Calculated properties

CuInGa3 (P21/m), (010) surface, 5.8 Å film by HSE06 -> workfunction 4.4 eV
FeSSe (No. 198) by PBEsol -> compression modulus 162 GPa
strontium calcium indium nitride (Sr$_2$CaInN) (No. 123), Zr-for-Sr substitution, 1 in 16 by MACE-MPA-0 (machine-learned potential) -> ΔE$_{sub}$ -1.5 eV
Mg4ScRh5 (P4/mmm) by SevenNet-0 (machine-learned potential) -> frequency of the lowest Γ-point optical mode (negative values denote imaginary frequencies) 58.94 cm-1
ordered Ba$_{0.5}$Sr$_{1.5}$Zn (No. 99) by r2SCAN -> length of lattice vector a 3.989 Å, c lattice constant 14.68 Å
TiHf2TaSe8 (P2/m) by rVV10 -> electronic density of states near the Fermi level (within about 0.4 eV) 0.390 states/eV per atom
La-Sc compound La$_4$Sc, (110) slab, about 8 Å thick ({100} on the underlying cubic axes) by HSE06 -> electronic density of states near the Fermi level (within about 0.2 eV) 1.404 states/eV per atom
Co3Cu2Al2 (R3m) by PBEsol -> electronic density of states near the Fermi level (within about 0.4 eV) 0.814 states/eV per atom, near-E$_F$ spin polarization -44.88 %, highest spin moment of any atom 1.690 μB
Fe-Co-Pt-Ni compound FeCoPt$_4$Ni$_2$ (No. 139), (100) surface, 7.6 Å film by HSE06 -> electronic density of states near the Fermi level (within about 0.2 eV) 0.296 states/eV per atom, near-E$_F$ spin polarization -30.17 %, highest spin moment of any atom 3.696 μB
Au-Cu-Al compound AuCu$_3$Al$_2$ (No. 141) by r2SCAN -> E$_{form}$ -0.2 eV atom⁻¹
Mg4ZnGa (P4/mmm), (110) surface, 6.9 Å film by r2SCAN -> mean nearest-neighbour distance 2.822 Å, geometric slab thickness excluding atomic radii 5.082 Å, closest atom–atom distance 2.791 Å
lead palladium fluoride (PbPdF$_4$) (No. 140), Cu-for-Pd substitution, 1 in 4 by MS2 -> total spin moment per cell 1 μB, highest spin moment of any atom 0.761 μB
ordered Cd$_{0.75}$Hg$_{0.25}$Se$_{0.25}$Te$_{0.75}$ (No. 8) by HISS -> computed E$_g$ 1.1 eV
Zr-Nb-Ru compound ZrNbRu$_2$ (No. 225) by PBEsol -> electronic density of states near the Fermi level (within about 0.4 eV) 1.033 states/eV per atom
ordered Hf$_{0.6}$Ti$_{0.4}$Se$_{1.8}$Te$_{0.2}$ (No. 156), Ta-for-Hf substitution (site 1 of 3), 1 in 9 by LDA (remark: doubtful: it includes the strain energy of another functional's geometry) -> ΔE$_{sub}$ 1.7 eV
Mg-Y-Ni-Cu compound MgYNiCu (No. 216) by SevenNet-l3i5 (machine-learned potential) -> Voigt–Reuss–Hill shear modulus 22.98 GPa, Young's modulus E in the Hill approximation 62.70 GPa, C$_{11}$ 107.9 GPa, C$_{12}$ 61.68 GPa, C$_{44}$ 22.89 GPa, ν (Hill average) 0.364
S$_2$Se$_6$Sn$_3$Ta (No. 10), two-dimensional crystal, 2 layers by HSE06+D3(BJ) -> electronic density of states near the Fermi level (within about 0.2 eV) 0.117 states/eV per atom
Mg-Ir-Rh-Al compound MgIrRhAl (No. 216), neutral Al vacancy defect, 32-atom cell by LDA -> electronic density of states near the Fermi level (within about 0.4 eV) 0.509 states/eV per atom
Zr-In-Al compound ZrIn$_2$Al (No. 139) by r2SCAN -> electronic density of states near the Fermi level (within about 0.4 eV) 0.324 states/eV per atom
scandium platinum germanide (ScPt$_2$Ge) (No. 63) by PET-OMAD-S (machine-learned potential) -> Voigt–Reuss–Hill shear modulus 67.26 GPa, Young's modulus E in the Hill approximation 177.9 GPa, maximum zone-centre vibrational frequency of the computational cell 282.5 cm-1, ν (Hill average) 0.322, longitudinal sound velocity v$_l$ (polycrystalline) 4.456 km/s, polycrystalline transverse sound velocity 2.282 km/s
CCaFO$_3$Rb (No. 187) by SevenNet-0 (machine-learned potential) -> cell volume per atom 16 A^3/atom; vs measured: CCaFO3Rb (P-62m): volume = 15.51 Å³/atom (293 K, diffraction)
Hf4RhZn (P4/mmm) by AM05 -> electronic density of states near the Fermi level (within about 0.4 eV) 0.676 states/eV per atom
Cd2ZnS2Te (Cm) by PBEsol -> length of lattice vector a 7.171 Å, unit cell dimension b 4.150 Å, c lattice constant 10.39 Å, mass per unit volume 5.175 g/cm³, mean nearest-neighbour distance 2.511 Å, mean interatomic distance between sulfur and its 4 nearest neighbouring atoms 2.505 Å
Mo$_3$S$_2$Se$_6$V (No. 6) by r²SCAN-L (remark: doubtful: it includes the strain energy of another functional's geometry) -> E$_{form}$ -0.8 eV atom⁻¹